First-principles data

SnZr3SSe7 [P3m1, #156]
functional: r2SCAN+D3(BJ)
atomic volume: 25.4 Å3/atom

LiFeF4 [Cmmm, #65]
functional: r2SCAN
atomic volume: 10.8 Å3/atom

MgPdNiIn [F-43m]
functional: PBEsol
atomic volume: 15.3 Å3/atom

tetragonal diplatinum silicide, under uniaxial strain of -2% in the [001] direction
functional: PBEsol
atomic volume: 15.2 Å3/atom
expt.: unstrained Pt2Si (I4/mmm): volume = 15.49 Å³/atom (diffraction)

scheelite zirconium orthogermanate, biaxially strained by -0.75% in the (001) plane
functional: rigid-ion Morse (force field)
atomic volume: 10.4 Å3/atom
expt.: unstrained ZrGeO4 (I41/a): volume = 10.41 Å³/atom (diffraction)

PtCu [Pm-3m, #221]
functional: PET-OMat-S (machine-learned potential)
atomic volume: 13.7 Å3/atom

Ru2CuPtO8 [Immm, #71]
functional: HSE06
atomic volume: 10.2 Å3/atom

LiCa2AsO [P4/mmm, #123]
functional: PBEsol
atomic volume: 17.5 Å3/atom

Ti6O [P-31m], +1% uniaxial strain along [11-20]
functional: CHGNet 0.3.0 (machine-learned potential)
atomic volume: 15.5 Å3/atom
expt.: unstrained Ti6O (P-31m): volume = 15.43 Å³/atom (diffraction)

Ga5P4Sb [R3m, #160]
functional: PBEsol
atomic volume: 21.7 Å3/atom

Cd2Al2S2Se3 [P-3m1, #164]
functional: rVV10
atomic volume: 24.1 Å3/atom

TiZn2Si [P4/mmm], -2% biaxial strain in the (001) plane
functional: r2SCAN
atomic volume: 13.6 Å3/atom

cubic CsYbCl3
functional: PBEsol
remark: doubtful
atomic volume: 29.6 Å3/atom

Gd3RbTl2S6 [C2/m, #12]
functional: PBEsol
atomic volume: 26.0 Å3/atom

zinc(II) sulfide (ZnS) [P6_3mc, #186], biaxially strained by +3% in the (0001) plane
functional: r2SCAN+D3(BJ)
atomic volume: 20.1 Å3/atom
expt.: unstrained ZnS (16-layer polytype, P63mc): volume = 19.78 Å³/atom (diffraction)

Be4Te3O [P-43m, #215]
functional: SCAN+rVV10
atomic volume: 17.5 Å3/atom

beryllium sulphide (BeS) [P4_2/mnm, #136], under uniaxial strain of -0.5% in the [001] direction
functional: LDA
atomic volume: 14.5 Å3/atom

Ta2Nb [I4/mmm, #139]
functional: BEEF-vdW
atomic volume: 18.3 Å3/atom

H3BOF4 [P-1, #2]
functional: r2SCAN+D4
atomic volume: 8.8 Å3/atom
expt.: volume = 9.84 Å³/atom (diffraction)

KHTe [P1, #1]
functional: r2SCAN
remark: doubtful
atomic volume: 29.6 Å3/atom

Sc2Co2RuIr [C2/m, #12]
functional: HSE06
atomic volume: 15.5 Å3/atom

Mg4Mn4Si3Ge [I4mm, #107], under uniaxial strain of +0.5% in the [110] direction
functional: HSE06
remark: not the ground state; doubtful
atomic volume: 18.2 Å3/atom

LiGaSeS [I2_12_12_1, #24], biaxially strained by +0.75% in the (001) plane
functional: r2SCAN
atomic volume: 21.7 Å3/atom

W7Ir [Pm-3, #200]
functional: r2SCAN
atomic volume: 15.8 Å3/atom